{"compound": "tetragonal Mo2Co3Ni3", "space_group": "P4mm", "method": "SevenNet-0 (machine-learned potential)", "incompressibility [GPa]": 249}
{"compound": "rhombohedral LuCoMnO4", "space_group": "R3m", "method": "PET-OMat-S (machine-learned potential)", "incompressibility [GPa]": 150}
{"compound": "trigonal InGaAlP3", "space_group": "P3m1", "method": "PET-OMat-S (machine-learned potential)", "incompressibility [GPa]": 71}
{"compound": "cubic lithium bismuthide", "space_group": "Fm-3m", "method": "PBEsol", "incompressibility [GPa]": 30}
{"compound": "hexagonal In2SeS", "space_group": "P-6m2", "method": "PET-OMAD-S+D3(BJ) (machine-learned potential)", "incompressibility [GPa]": 37}
{"compound": "tetragonal Mn3Co3GaPb", "space_group": "P4mm", "method": "SevenNet-l3i5 (machine-learned potential)", "incompressibility [GPa]": 84}
{"compound": "orthorhombic MnFe2Co", "space_group": "Pmmm", "method": "MACE-MPA-0 (machine-learned potential)", "incompressibility [GPa]": 165}
{"compound": "trigonal CdCuS2", "space_group": "P3m1", "method": "PET-MAD-S 1.6 (machine-learned potential)", "incompressibility [GPa]": 67}
{"compound": "β-mercury sulfide", "space_group": "F-43m", "method": "r2SCAN", "incompressibility [GPa]": 59, "observed": "HgS (P3221): bulk modulus = 19.4 GPa (powder, high-pressure X-ray diffraction to 20 GPa)"}
{"compound": "tetragonal FePt2Ni", "space_group": "P4/mmm", "method": "MACE-MPA-0 (machine-learned potential)", "remark": "not the ground state", "incompressibility [GPa]": 217}
{"compound": "rhombohedral Ag3AsO3", "space_group": "R3c", "method": "SevenNet-0 (machine-learned potential)", "incompressibility [GPa]": 65}
{"compound": "Ru", "space_group": "Fm-3m", "method": "PBE", "incompressibility [GPa]": 308, "observed": "Ru (hexagonal, P63/mmc): bulk modulus = 321 GPa"}
{"compound": "orthorhombic Sc6YN7", "space_group": "Immm", "method": "SevenNet-0+D3(BJ) (machine-learned potential)", "incompressibility [GPa]": 197}
{"compound": "monoclinic Sc2Y2AlN5", "space_group": "C2/m", "method": "MACE-MPA-0+D3(BJ) (machine-learned potential)", "incompressibility [GPa]": 185}
{"compound": "TaMo", "space_group": "Cmmm", "method": "PET-OMat-S (machine-learned potential)", "incompressibility [GPa]": 220}
{"compound": "tetragonal AgLu2Ge2", "space_group": "P4/mbm", "method": "PET-OMat-S (machine-learned potential)", "incompressibility [GPa]": 83}
{"compound": "rhombohedral ScInAl2Se6", "space_group": "R3", "method": "PBEsol", "incompressibility [GPa]": 73}
{"compound": "Al4Se3S", "space_group": "P3m1", "method": "r²SCAN+D3(BJ)", "incompressibility [GPa]": 32}
{"compound": "tetragonal CaPbTe2", "space_group": "P4/mmm", "method": "PET-OMAD-S (machine-learned potential)", "incompressibility [GPa]": 41}
{"compound": "tetragonal SrCaHf2O6", "space_group": "P4/mmm", "method": "SevenNet-0 (machine-learned potential)", "incompressibility [GPa]": 167}
{"compound": "tetragonal Ga4AlP5", "space_group": "I-4", "method": "PET-OMat-S (machine-learned potential)", "incompressibility [GPa]": 76}
{"compound": "2H-SiGe", "method": "PBE", "incompressibility [GPa]": 74}
{"compound": "orthorhombic Te2MoO9", "space_group": "Cmmm", "method": "PET-MAD-S 1.6 (machine-learned potential)", "incompressibility [GPa]": 161}
{"compound": "trigonal In3NPAs", "space_group": "P3m1", "method": "SevenNet-l3i5 (machine-learned potential)", "incompressibility [GPa]": 62}
{"compound": "Cu3PS4", "space_group": "Pm", "method": "PET-OMAD-S (machine-learned potential)", "incompressibility [GPa]": 81}
{"compound": "tetragonal K2Na2PBr", "space_group": "P4mm", "method": "LDA", "incompressibility [GPa]": 21}
{"compound": "CuAu-I-type Ga2AsSb", "method": "PBEsol", "incompressibility [GPa]": 59}
{"compound": "tetragonal Ga3AsSb2", "space_group": "I-4m2", "system": "on the lattice of In3AsSb2", "method": "LDA", "incompressibility [GPa]": 19}
{"compound": "B4N3P", "space_group": "P-6m2", "method": "PBE+D3(BJ)", "incompressibility [GPa]": 105}
{"compound": "rhombohedral AgNaF2", "space_group": "R-3m", "method": "PET-MAD-S 1.6 (machine-learned potential)", "incompressibility [GPa]": 59}
{"compound": "hexagonal WGe", "space_group": "P-6m2", "method": "PBEsol", "incompressibility [GPa]": 215}
{"compound": "PdNiSi2", "space_group": "P21/m", "method": "PET-OMat-S (machine-learned potential)", "incompressibility [GPa]": 152}